Simulation summary

Calculations on cubic CuRh2Te4 [Fd-3m, #227] with PBEsol yield a formation enthalpy of -0.34 eV/atom.
Calculations on tetragonal Co8Ru [I4/mmm, #139] with MACE-MPA-0 (machine-learned potential) (remark: without LO-TO splitting) yield a maximum zone-center phonon frequency (no LO-TO splitting) of 226 cm⁻¹.
Calculations on hexagonal Au2SnBi [P-6m2, #187] (P-6m2 ordering, 50% unlike pairs) with r²SCAN+D3(BJ) yield a N(E) within ~0.4 eV of EF of 0.392 states/eV per atom.
With HSE06+D3(BJ), we obtain for Cu2Bi2O2SSe [P4mm] a calculated energy band gap of 1.37 eV. Measurements on BiCuOS0.5Se0.5 (alloy, P4/nmm) find a band gap of 0.89 eV (infrared diffuse reflectance).